How well do first-principles methods describe C6HN2OS4 (Fdd2)?

### Volume
| source | value | notes |
|---|---|---|
| r2SCAN+rVV10 | 13.46 Å³/atom | calculated |
| lab | 15.56 Å³/atom | 296 K, diffraction |